Simulation summary

Ga2AlP3 [#36], Cmc21 order with 56% unlike pairs | MACE-MPA-0 (machine-learned potential) | energy relative to the Cmc21 ordering with 44% unlike pairs: 0.144 meV/atom
ordered Si0.5Ge0.5O2 [#109], -1% uniaxial strain along [001] | PBEsol | E_strain: 1.424 meV/atom | uniaxial stress σ (positive in tension): -5.246 GPa
ordered Ge0.5Sn0.5I2, 2D sheet, +0.75% biaxial strain in its plane | PBEsol+D3 | calculated Eg: 1.84 eV
Al3V2As3 [R32], no spin | MS2 (remark: doubtful: it includes the strain energy of another functional's geometry) | energy relative to the ferromagnetically initialized configuration: 253.5 meV per V atom
L12 NbZn3 | PBE | near-Fermi-level density of states (DOS, window half-width ≈ 0.2 eV): 0.357 states/eV per atom | average band velocity magnitude at EF: 5.382 10⁵ m/s | GH: 73.73 GPa | modulus of elasticity (Hill average): 185.4 GPa | C11: 199.1 GPa | C12: 91.34 GPa
TiSi [#65], +1.5% biaxial strain in the (001) plane | PBE | longest Ti–X distance (X = first-shell neighbor): 2.851 Å | εzz (z normal to the (001) plane): -1.204 %
TaW [Cmmm] | PBEsol (remark: doubtful: it includes the strain energy of another functional's geometry) | relative energy vs. the Amm2 polymorph: 7.12 meV/atom
MnFe2Al [#139], -1% biaxial strain in the (100) plane | HSE06 | total magnetic moment per atom: 0.00 μB/atom; vs experiment: unstrained MnFe2Al (Fm-3m): saturation moment per atom 0.3425 μB (2 K, spontaneous magnetization)
B1 InN | PBE | mass density: 8.259 g cm⁻³ | mean distance to the closest neighbouring atom: 2.348 Å | a-axis lattice constant: 4.697 Å | average nearest-neighbor distance at the 6-coordinate In site: 2.348 Å; vs experiment: InN (wurtzite, P63mc): density 6810 kg/m³ (300 K)
Sc6CdB2Sb [P4/mmm], +1.2% uniaxial strain along [001] | PBEsol | calculated Eg: 0.00 eV
AuCuSn8 [#21], -1.2% biaxial strain in the (100) plane | PBE | near-Fermi-level density of states (DOS, window half-width ≈ 0.2 eV): 0.427 states/eV per atom | E_strain: 2.295 meV/atom | half-trace of the in-plane stress tensor (compression negative): -1.246 GPa
ordered Zr0.5Ti0.5H [#47], +3% uniaxial strain along [010], other dimensions held | RPBE | near-Fermi-level density of states (DOS, window half-width ≈ 0.2 eV): 0.636 states/eV per atom | average band velocity magnitude at EF: 2.643 10⁵ m/s | E_strain: 5.668 meV/atom | uniaxial stress σ (positive in tension): 4.845 GPa
Cs2Se [#194], at 0.5 GPa | PET-OMAD-S (machine-learned potential) | V/N: 37.9 Å3/atom
As2Se3 [#14] | LAK (remark: doubtful: it includes the strain energy of another functional's geometry) | ΔHf: -0.03 eV atom⁻¹; vs experiment: formation enthalpy -102.5 kJ/mol (monoclinic, 298.15 K)
MnS2 [#166], on the lattice of TaS2 | LDA (VWN) | near-Fermi-level density of states (DOS, window half-width ≈ 0.2 eV): 0.402 states/eV per atom | average band velocity magnitude at EF: 1.968 10⁵ m/s | near-EF spin polarization: -15.37 % | largest local spin magnetic moment μ_spin: 2.764 μB; vs experiment: unstrained MnS2 (Pa-3): ordered moment 5 μB (for Mn, 4.2 K)
RbNi2As2 [#139] | SevenNet-0 (machine-learned potential) (remark: doubtful: it relaxed to a cell whose proportions differ from the given one's by over 8%) | bulk elastic modulus: 44 GPa
hexagonal CdTe | PBE+D3(BJ) (remark: doubtful: it includes the strain energy of another functional's geometry) | ΔHf: -0.33 eV atom⁻¹; vs experiment: CdTe (F-43m): formation enthalpy -102.6 kJ/mol (298 K)
RuO4 [#218], +1.2% biaxial strain in the (111) plane | rev-vdW-DF2 | calculated Eg: 2.36 eV
ordered Cd0.5Hg0.5S0.75Te0.25 [#156] | PBE (remark: without LO-TO splitting) | top zone-centre optical mode: 267 cm⁻¹
2H-SnS2 [P-3m1], +2.25% shear strain between [11-20] and [0001] | PBE+D3(BJ) (remark: without LO-TO splitting) | top zone-centre optical mode: 333 cm⁻¹; vs experiment: unstrained SnS2 (P-3m1): highest zone-centre phonon 339 cm⁻¹ (single crystal, room-temperature far-infrared reflectivity)
BaCaCr2O6 [P4/mmm], -2% biaxial strain in the (001) plane | PBEsol (remark: not the ground state; doubtful) | largest local spin magnetic moment μ_spin: 1.720 μB | E_strain: 4.752 meV/atom
Ge2SiN4 [P21/m], -0.75% biaxial strain in the (001) plane | LDA | V/N: 11.2 Å3/atom
Cs2SnBr3I3 [#42], +3% shear strain between [001] and [010] | MS2 | electron band mass: 0.29 m_e
AgCuAl2 [P4mm], +3% uniaxial strain along [100] | PET-OMat-S (machine-learned potential) | E_strain: 3.750 meV/atom | uniaxial stress σ (positive in tension): 2.433 GPa